First-principles data

| compound | space group | system | lab value | functional | remark | V/N [Å³/atom] |
|---|---|---|---|---|---|---|
| Sr2NiPdSe4 | C2/m | - | - | DFT (PBEsol) | - | 24.4 |
| UNi2In | Fm-3m | - | - | DFT (PBEsol) | - | 16.2 |
| Sc7Ge2Te2 | Imm2 | +0.75% [001] uniaxial strain | - | PET-MAD-S 1.6 (machine-learned potential) | - | 22.4 |
| Ni3Pt4Cu | P4/mmm | - | - | hybrid DFT (HSE06) | doubtful | 13.6 |
| Sc5Ge3 | P63/mcm | (0001) biaxial strain, ε = +3% | - | hybrid DFT (HSE06) | - | 21.0 |
| K2Sb2SSe3 | P1 | at 6 GPa | - | DFT (r2SCAN) | - | 25.1 |
| Sr4Te3S | Pm-3m | +1% uniaxial strain along [001] | - | DFT (r2SCAN) | - | 35.8 |
| ZrNbCu2Sn4 | Cm | pressure: 16 GPa | - | PET-OMAD-S (machine-learned potential) | - | 16.8 |
| Hf2N | I41/amd | - | - | MS-PBEl | - | 15.4 |
| A15 Ta3Au | - | +2.4% [110] uniaxial strain | unstrained Ta3Au (Pm-3n): volume 17.78 Å³/atom (diffraction) | EAM (force field) | - | 19.0 |
| Nb2Ti3Si4 | P21/c | - | - | DFT (PBEsol) | - | 14.8 |
| B4SbAsP2 | Pm | - | - | GFN1-xTB (tight binding) | - | 13.3 |
| Ga5PAs4 | Imm2 | (001) biaxial strain, ε = +1.5% | - | GFN1-xTB (tight binding) | - | 24.0 |
| MgZnBiSbN4 | Pc | - | - | PET-OMat-S (machine-learned potential) | - | 15.2 |
| GaAl4As5 | I-4m2 | +2% uniaxial strain along [110] | - | DFT (r2SCAN) | - | 23.0 |
| CoNi2Ga3 | P4/mmm | - | - | DFT (PBEsol) | - | 11.7 |
| CdZn2SeTe2 | P3m1 | - | - | MACE-MPA-0 (machine-learned potential) | - | 30.1 |
| In4AlP3Sb2 | I-4m2 | - | - | MACE-MPA-0 (machine-learned potential) | - | 29.0 |
| MgCu5S5Se | P3m1 | -0.75% biaxial strain in the (0001) plane | - | DFT (r2SCAN) | - | 18.4 |
| Mg2HgCdTe4 | P3m1 | - | - | DFT (PBEsol) | - | 33.9 |
| TiTa2NiSi4 | Pmm2 | pressure: 6 GPa | - | DFT (PBEsol) | - | 13.8 |
| Ag3AuHg2O8 | P-1 | - | - | DFT (r2SCAN) | - | 13.0 |
| CdHg3S2Te2 | R3m | -1% [1-100] uniaxial strain | - | MS-PBEl | - | 30.8 |
| Ga5Al3P8 | Amm2 | -1% [001] uniaxial strain | - | DFT (r2SCAN) | - | 20.3 |